Calculated properties

With SCAN, we obtain for fct iron platinum a total magnetic moment per atom of 1.75 Bohr magnetons per atom. Measurements on it find a net moment of 1.7 μB/atom.
Calculations on BaTaO₃ [No. 221] (biaxially strained by -1% in the (001) plane) with DFT (PBE) yield a near-Fermi-level density of states (DOS, window half-width ≈ 0.2 eV) of 0.228 states/eV per atom.
With PBE+U, we obtain for Eu₂Zn₂P₃ [No. 12] a total magnetic moment per atom of 2.00 Bohr magnetons per atom.
With PET-MAD-S 1.6 (machine-learned potential), we obtain for BaCu [No. 194] (biaxially strained by +1.2% in the (11-20) plane) a volume per atom of 35.4 Å^3/atom.
Calculations on K3Na3Bi2 [P-6m2] with PET-OMat-S (machine-learned potential) yield an E_f of -0.33 eV atom⁻¹.
Calculations on ordered In₀.₅Ga₀.₅As [No. 166] with DFT (PBE) yield a near-Fermi-level density of states (DOS, window half-width ≈ 0.2 eV) of 0.578 states/eV per atom and an avg. Fermi velocity vF of 7.522 10⁵ m/s.
Calculations on IrPdSi4 [R-3m] (at 2 GPa) with SevenNet-0 (machine-learned potential) yield a volume per atom of 15.6 Å^3/atom.
With DFT-LDA, we obtain for MgZnSn₂O₆ [No. 146] a calculated minimum direct band gap of 2.174 eV.